Calculated properties

PET-MAD-S 1.6 (machine-learned potential) predicts that HfTaNb2N4 (P3m1) has a formation energy per atom of -1.5 eV per atom.
PBEsol gives GaAlO3(0001) surface (R-3) (13.3 Å thin film) an electron affinity (EA) of 2.9 eV.
vdW-DF-cx predicts that Mn3Ir(0001) surface (P63/mmc) (6.0 Å thin film) (remark: doubtful) has a work function of 5.2 eV.
PBE gives the (110) surface of NaAgO (F-43m) (4.0 Å film) an electron affinity (EA) of 4.1 eV.
PET-OMat-S (machine-learned potential) predicts that HfTiCu2Ge2 (I4mm) has an elastic stiffness coefficient c44 of 57.96 GPa.
PET-MAD-S 1.6 (machine-learned potential) gives Al4Ga2NP2As3 (Cm) a highest zone-center phonon frequency of the computed cell of 601.9 cm^-1 and an energy of mixing ΔE_mix (reference states: Ga6NP2As3 and Al6NP2As3, both in space group Cm) of 7.564 meV per atom.
PBE gives the (100) surface of HfZrO4 (Pmmn) (3.6 Å film) an average nearest-neighbor distance of 1.993 Å, a film thickness t from the outermost nuclear positions of 1.913 Å and a minimum nearest-neighbour distance of 1.983 Å.
PBEsol gives the neutral V_Se defect (site 1 of 2) in a sheet of As2Se3 (supercell of 30 atoms) a calculated largest spacing between adjacent energy levels near the Fermi level of 1.364 eV and a calculated energy gap between occupied and unoccupied states of 1.364 eV.
PET-OMat-S (machine-learned potential) gives ZrNiGe2 (Pmn21) a Hill-averaged shear modulus GH of 37.59 GPa and a Hill-averaged Young's modulus of 100.5 GPa.
HSE06+D3(BJ) gives the Er_Al defect (site 1 of 3) in Al6P2NAs3 (P31m) (site fraction 1/18) a calculated energy gap between occupied and unoccupied states of 1.277 eV, a net magnetic moment of the simulation cell (spin only) of 3 μB and a largest atomic spin magnetic moment of 2.976 μB.
PBE predicts that ordered CsCl0.2Br0.8 (I4/m) has a calculated band-gap energy of 4.6 eV.
rev-vdW-DF2 gives a neutral Cd vacancy in MgCdSSe (P3m1) (36-atom cell) (remark: doubtful: the moment doesn't fit the electron count, so bands are partly filled on this k-mesh) a calculated largest spacing between adjacent energy levels near the Fermi level of 1.419 eV and a calculated energy gap between occupied and unoccupied states of 0.000 eV.
WC predicts that In (I4/mmm) has a DOS near EF (about ±0.2 eV) of 0.441 states/eV per atom and an average Fermi velocity of 15.16 10⁵ m/s.
PBEsol predicts that AgCd(11-20) surface (P-6m2) (9.0 Å thin film) has a specific surface energy of 0.9 J m⁻².
r2SCAN+rVV10 predicts that the Al_Ge defect in GeSe2 (P-3m1) (site fraction 1/9) (remark: doubtful) has a DOS near EF (about ±0.4 eV) of 0.295 states/eV per atom.
AM05 predicts that As substituting for Si (6-fold site) in NbReSi (P31m) (1 in 9) has a DOS near EF (about ±0.4 eV) of 0.513 states/eV per atom.
revTPSS gives a freestanding sheet of SnBiSbTe4 (R3m) (layer count 2) (remark: doubtful) an IP of 4.9 eV.
RPBE gives a (11-20) slab of LaLuO3 (thickness ≈ 8 Å, indices referred to the ordered cell, Y substituted for the outermost La) an electron affinity (EA) of 1.7 eV.
r2SCAN predicts that EuGe2-type BaSi2 has a volume of 26 Å³ per atom. Experimentally, it has a volume of 25.20 Å³/atom (diffraction).
r2SCAN+D3(BJ) predicts that a freestanding sheet of β-ZrNCl (1-layer-thick film) has an average nearest-neighbor distance of 2.338 Å, a vertical distance between the top and bottom atoms of 6.234 Å and a lattice parameter a of 3.603 Å.
rigid-ion Morse (force field) predicts that Mg2TiGeO6 (R3) has a speed of sound (shear waves, polycrystal) of 4.437 km/s and a ΘD (elastic) of 678.8 K.
MACE-MPA-0+D3(BJ) (machine-learned potential) gives hexagonal GeO2 a volume of 14 Å³ per atom. Experiment gives it a volume of 13.53 Å³/atom (diffraction).
B3LYP gives ordered InSb0.3P0.1As0.6 (P1) (remark: doubtful: it includes the strain energy of another functional's geometry) an energy of mixing ΔE_mix (reference states: In5P2As3 and In5Sb2As3, both in space group C2) of 11.09 meV per atom.
PBE+D3(BJ) gives ordered Cd0.5Zn0.5S(11-20) surface (R3m) (6.0 Å thin film) a specific surface energy of 0.6 J m⁻².
PBEsol predicts that the C_N defect (site 2 of 8) in ordered Ge0.5Si2.5N4 (Pm) (dopant: C, 12.5%) has a lattice parameter a of 7.836 Å, a unit-cell parameter b of 2.912 Å, a cell length c of 7.843 Å, a ⟨dNN⟩ (dopant site, 3-fold coordination) of 1.838 Å and a per-atom volume change ΔV/V0 of 2.683 %.
PBE+D3(BJ) gives the neutral V_Ta defect (site 1 of 2) in 4H(b)-TaSe2 (supercell of 36 atoms) a DOS near EF (about ±0.4 eV) of 0.588 states/eV per atom.
PBEsol predicts that Y3ScO6 (P3m1) has a lattice parameter a of 3.577 Å and a cell length c of 11.39 Å.
PBEsol gives orthorhombic AgInS2 a calculated minimum direct energy gap of 0.391 eV. Experimentally, it has a band gap of 1.98 eV (300 K, polarized electroreflectance).
PBEsol predicts that the B_Si defect (next to 3 Si and 1 Sn) in ordered Sn0.25Si0.75 (R3m) (site fraction 1/21) has a substitution energy of 0.9 eV.
PBEsol+D3(BJ) gives rocksalt CsCl(110) surface (12.2 Å thin film) (remark: doubtful: it includes the strain energy of another functional's geometry) a specific surface energy of 0.3 J m⁻².
PW91 predicts that a sheet of PtSeS (remark: doubtful: it includes the strain energy of another functional's geometry) has an alloy formation energy referenced to the corresponding PtS2 and PtSe2 sheets of 3.301 meV per atom.
HSE06@PBE gives wurtzite CdS(10-10) surface (14.6 Å thin film) an IP of 6.6 eV. When CdS (P63mc) is measured, the ionisation energy is 7.26 eV (photoemission).